DFT results

With GGA-PBEsol, we obtain for the (110) surface of chalcopyrite CuGaSe2 (I-42d) (3.9 Å film) an E_vac − E_CBM of 3.7 eV. Measurements on CuGaSe2 (I-42d) find an electron affinity of 4 eV.

With revPBE, we obtain for the (311) surface of W (Im-3m) (6.7 Å film) a work function φ of 3.5 eV. In experiments on it, the work function is 4.53 eV ((311) face, photoelectric).

With HSE06@PBE, we obtain for a (10-10) film of MgTe (about 12 Å thick) an E_vac − E_VBM of 6.3 eV.

Calculations on NaSbSSe (R3m) with GGA-PBE (remark: without LO-TO splitting) yield a highest phonon wavenumber at q = 0 (without LO–TO splitting) of 225 cm^-1.

With GGA-PBEsol, we obtain for ordered Cd0.5Zn0.5S (R3m) (remark: doubtful: it includes the strain energy of another functional's geometry) a formation enthalpy of -0.7 eV/atom.

Calculations on the (110) face of thortveitite-type indium germanate (5.3-Å-thick slab) with HSE06@PBE yield an E_vac − E_CBM of 5.6 eV.

Calculations on the (100) face of MgZn2S2Se (I-4m2) (8.0-Å-thick slab) with PBE+D3(BJ) yield an E_vac − E_CBM of 3.7 eV.

Calculations on a neutral Ti monovacancy (V_Ti) (next to 6 C) in Ti2CN (R-3m) (32-atom simulation cell) with GGA-PBE yield a density of states N(E) averaged over approximately EF ± 0.4 eV of 0.285 states/eV per atom.

With rVV10, we obtain for TaNbS4 (P-6m2) a length of lattice vector a of 3.368 Å and a lattice constant c of 12.09 Å.

With GGA-PBEsol, we obtain for rock-salt strontium telluride a V/N of 36 A^3/atom.

With GGA-PBEsol, we obtain for a Sb atom occupying a S lattice site (Sb_S) (site 1 of 4) in Zn3S2Se (Cm) (doped with 8.33% antimony) a net spin magnetic moment per cell of 0.932 Bohr magnetons and a largest local spin magnetic moment μ_spin of 0.194 Bohr magnetons.

With PET-OMat-S+D3(BJ) (machine-learned potential), we obtain for an ultrathin sheet of ordered MoS1.5Se0.5 (Pm) (1 ML) a formation enthalpy of -0.8 eV/atom.

Calculations on the (100) face of rutile germania (P42/mnm) (4.4-Å-thick slab) with PBE0@PBE yield an E_vac − E_CBM of 5.2 eV.

Calculations on the (010) face of lautite (CuAsS) (Pnma) (5.7-Å-thick slab) with LDA yield an E_vac − E_CBM of 4.2 eV.

With r²SCAN, we obtain for Y3Sc2AlN6 (P3m1) a formation enthalpy of -1.9 eV/atom.

Calculations on P substituting for Se in TiSnSe (P3m1) (1 in 9) with GGA-PBE yield a density of states N(E) averaged over approximately EF ± 0.4 eV of 0.616 states/eV per atom.

With r²SCAN, we obtain for neutral antisite Al on the P sublattice (Al_P) (site 7 of 8) in ordered In0.375Al0.625P (Cm) (32-atom simulation cell) (remark: doubtful) a net spin magnetic moment per cell of 0.222 Bohr magnetons and a largest local spin magnetic moment μ_spin of 0.028 Bohr magnetons.

Calculations on the (0001) face of Pb3Sn (P63/mmc) (8.5-Å-thick slab) with GGA-PBEsol yield a density of states N(E) averaged over approximately EF ± 0.2 eV of 0.910 states/eV per atom.

With GGA-PBE, we obtain for Pb2AlTaO6 (P4/mmm) a calculated largest gap near EF of 1.561 eV and a calculated HOMO-LUMO gap of 1.561 eV.

Calculations on rutile vanadium dioxide with GGA-PBE yield a length of lattice vector a of 4.583 Å, a lattice constant c of 2.838 Å, a crystal density of 4.620 g/cm^3, a ⟨dNN⟩ of 1.922 Å and a minimum distance between any two atoms of 1.922 Å. In experiments on VO2 (P42/mnm), a = 4.551, c = 2.851 Å (rutile type) and the density is 4.65 g/cm³ (tetragonal, theoretical density).

Calculations on SrNdCoO4 (I4mm) with GGA-PBEsol yield a calculated VBM–CBM gap of 0.0 eV.

With r²SCAN, we obtain for an ultrathin sheet of PtTe (R-3m) (3L) a work function φ of 4.7 eV.

With r²SCAN, we obtain for K substituting for Cs in Cs2MnTe2 (C2/c) (1 in 12) a net spin magnetic moment per cell of 0.000 Bohr magnetons and a largest local spin magnetic moment μ_spin of 4.352 Bohr magnetons.

With PBE+D4, we obtain for a Si atom occupying a Ga lattice site (Si_Ga) (site 5 of 8) in ordered GaSe0.625S0.375 (P3m1) (doped with 12.5% silicon) (remark: doubtful) a net spin magnetic moment per cell of 0.362 Bohr magnetons and a largest local spin magnetic moment μ_spin of 0.166 Bohr magnetons.

With HSE06, we obtain for YNbO4 (yttrium niobate) (P2/c) a calculated VBM–CBM gap of 4.9 eV. Experimentally, YNbO4 (C2/c) has a band gap of 4.1 eV (powder, absorption edge and luminescence excitation).

With GGA-PBE, we obtain for a sheet of HfSeTe (P3m1) (1 layer) a density of states N(E) averaged over approximately EF ± 0.2 eV of 0.197 states/eV per atom.

Calculations on CrSi (chromium monosilicide) (P213) with r²SCAN yield a V/N of 12 A^3/atom. Experiment gives it a volume of 12.33 Å³/atom (diffraction).

Calculations on WMoS2Te2 (Pm) with PET-MAD-S 1.6 (machine-learned potential) (remark: doubtful: it includes the strain energy of another functional's geometry) yield a formation enthalpy of -0.6 eV/atom.

With GGA-PBE, we obtain for Pb substituting for Bi in NiAs-type PtBi (P63/mmc) (1 in 16) a density of states N(E) averaged over approximately EF ± 0.4 eV of 0.449 states/eV per atom.

Calculations on the (11-20) face of InAu2Bi (P-6m2) (4.4-Å-thick slab) with GGA-PBE (remark: doubtful: it includes the strain energy of another functional's geometry) yield a surface energy of 0.5 J/m2.

With MACE-MPA-0 (machine-learned potential), we obtain for PbCaTi2O6 (I-42m) a formation enthalpy of -2.9 eV/atom.

Calculations on the (001) face of InTaS2Se2 (P21/c) (12.7-Å-thick slab) with rev-vdW-DF2 yield a calculated VBM–CBM gap of 0.3 eV.